DFT results

SmPd6Ge4 (P-6m2) was studied in r²SCAN, where its crystallographic density D_x equals 9.90 g cm⁻³, its signed distance to the hull of all other phases (positive above) equals 0 meV per atom and its N(E_F) equals 0.44 per eV per atom.

Zr2Cu2GeSi (P21/m) was studied in r²SCAN, where its atomic volume equals 15.8 Å^3/atom.

Within vdW-DF-cx, ZrTe2 (zirconium ditelluride) (P-3m1) is found to have an E_f of -0.89 eV per atom. In the lab, ZrTe2 (P-3m1) shows a formation enthalpy of -294.1 kJ/mol, or -1.016 eV/atom (powder, 298.15 K, fluorine combustion calorimetry).

Within r2SCAN+rVV10, LiInSe2 (lithium indium diselenide) (I41/amd) is found to have an atomic volume of 21.6 Å^3/atom.

Within DD-r2SCANH with spin-orbit coupling, Y6WO12 (R-3) is found to have a DD-r²SCANH direct–fundamental gap difference E_g,dir − E_g of 0.06 eV.

The (0001) surface of V2C (P-3m1) was studied in r²SCAN, where its γ_surf equals 2.96 J m⁻².

Cs2MgCl4 (Pnma) was studied in r2SCAN+rVV10, where its crystallographic density D_x equals 3.08 g cm⁻³, its signed distance to the hull of all other phases (positive above) equals 30 meV per atom and its cohesive energy per atom equals 3.55 eV per atom.

Within r²SCAN, NbFeBeAl (F-43m) is found to have a calculated band gap E_g of 0.67 eV.

The (100) surface plane of CsBiO2 (Pbcm) was studied in r²SCAN, where its γ_surf equals 0.06 J m⁻².

Ta2Nb2C3As2 (P63/mmc) was studied in r²SCAN, where its crystallographic density D_x equals 9.93 g cm⁻³, its cohesive energy per atom equals 6.89 eV per atom and its N(E_F) equals 0.332 per eV per atom.

Within r²SCAN, the (111) surface plane of Ho3Cu3AlSi2 (Pnma) is found to have a γ_surf of 1.46 J m⁻².

Ag8In8SbTe7S7I (P1) was studied in HSEsol, where its calculated band gap E_g equals 0.95 eV.

Nb4InBi (I4mm) was studied in r2SCAN+rVV10, where its crystallographic density D_x equals 8.96 g cm⁻³, its cohesive energy per atom equals 5.37 eV per atom and its N(E_F) equals 0.872 per eV per atom.

The (121) surface of Sc5In7Sn8 (P4/m) was studied in r²SCAN, where its γ_surf equals 0.48 J m⁻².

Ba3BiAs (P21/c) was studied in r2SCAN+rVV10, where its crystallographic density D_x equals 5.57 g cm⁻³, its signed distance to the hull of all other phases (positive above) equals 36 meV per atom and its cohesive energy per atom equals 3.69 eV per atom.

The (100) surface plane of Ca3GaO (Pm-3m) was studied in RPBE, where its E_ad of N using RPBE equals -1.12 eV.

TlBa2NbO6 (R-3) was studied in HSE, where its E_f equals -2.41 eV per atom.

The (0001) surface plane of AlSiSe (R-3m) (against: TiO2) was studied in r2SCAN+rVV10, where its IE (semilocal DFT) equals 5.02 eV and its semilocal electron affinity χ = E_vac − E_C equals 3.63 eV.

Within r2SCAN+rVV10, Rb2Au (P-3m1) is found to have a crystallographic density D_x of 3.64 g cm⁻³, a signed distance to the hull of all other phases (positive above) of 79 meV per atom and a cohesive energy per atom of 1.93 eV per atom.

YAg2Ga (Pmma) was studied in r²SCAN, where its net magnetization equals 0.00 μB per atom.

Co2Ni5In (I4/mmm) was studied in r²SCAN, where its crystallographic density D_x equals 9.36 g cm⁻³, its signed distance to the hull of all other phases (positive above) equals 64 meV per atom, its cohesive energy per atom equals 4.39 eV per atom and its N(E_F) equals 0.68 per eV per atom.

Within r2SCAN+rVV10, the (310) surface of Li3Sb(OH)6Cl2 (C2) is found to have a γ_surf of 0.38 J m⁻².

Within r2SCAN+rVV10, iridarsenite (iridium diarsenide) is found to have a net magnetization of 0.00 μB per atom.

AgCu5Ge5BO18 (P1) was studied in r2SCAN+U, where its energy of the lowest non-ferromagnetic order relative to the ferromagnetic state equals -19.8 meV per magnetic atom.